compound  symmetry  system  method  remark  result  observed
Cs2AgInCl6 double perovskite  Fm-3m  neutral Cs vacancy, 30-atom cell, from the pure elements  vdW-DF  doubtful: it includes the strain energy of another functional's geometry  formation enthalpy 5.60 eV  -
TaNb4N5  Amm2  Cl substituting for N (site 5 of 5), 20% Cl  DFT (r2SCAN)  doubtful: it relaxed to a cell whose proportions differ from the given one's by over 8%  DOS within ~0.4 eV of EF 0.302 states/eV per atom  -
rhombohedral GaInN2 (11-20) surface  R3m, #160  d_slab = 6.8 Å  DFT (PBE)  -  calculated Eg (direct) 1.017 eV  In0.5Ga0.5N (alloy, wurtzite, P63mc): band gap = 1.75 eV (film, 295 K, optical absorption)
TaSi3C4  Cm  -  DFT (r2SCAN)  -  DOS within ~0.4 eV of EF 0.278 states/eV per atom  -
orthorhombic zirconium dioxide (100) surface  Pca21, #29  d_slab = 7.9 Å  DFT (PBE)  -  EA 3.73 eV  ZrO2 (phase not stated): electron affinity = 2.07 eV
orthorhombic LiC  Immm, #71  -  DFT (r2SCAN)  -  volume per atom 11.7 Å3/atom  volume = 11.99 Å³/atom (diffraction)
Cs5ClBr4  I4/m  -  PET-OMAD-S (machine-learned potential)  -  elastic stiffness c44 3.14 GPa  -
tetragonal InAlK2Te4  I-42m, #121  -  HSE03  -  calculated band gap 1.85 eV  -
tetragonal NbHf4C5  I4/mmm, #139  point defect O_{C} (next to 5 Hf and 1 Nb), 10% O doping  DFT (PBEsol)  -  DOS within ~0.4 eV of EF 0.224 states/eV per atom  -
tetragonal Bi2Cu  I4/mcm, #140  -  SevenNet-l3i5 (machine-learned potential)  -  formation energy 0.15 eV atom⁻¹  -
rhombohedral HgPbTe2  R3m, #160  -  PET-OMat-S+D3(BJ) (machine-learned potential)  -  volume per atom 37.2 Å3/atom  -
monoclinic NbTaLi2O6  C2/m, #12  -  DFT (PBEsol)  -  volume per atom 11.9 Å3/atom  -
orthorhombic InGa2P2As (010) surface  Imm2, #44  d_slab = 18.0 Å  DFT (PBEsol)  -  ionisation energy 5.01 eV  -
L12 Pt3Mn  Pm-3m, #221  point defect Vac_{Pt}×, simulation box of 32 atoms  DFT (PBE)  -  mean outward displacement of first-shell atoms from the defect site -0.050 Å; largest atomic shift in the host crystal 0.064 Å  -
cubic LiNaSe (110) surface  F-43m, #216  d_slab = 4.6 Å  DFT (PBEsol)  doubtful: the cells may differ in a second way, such as a distortion that only some of them made, so their differences needn't come from the stated change  ionisation energy 4.34 eV  -
Ti2NbN3  I4/mmm  -  DFT (LDA)  doubtful: it includes the strain energy of another functional's geometry  formation energy -2.15 eV atom⁻¹  -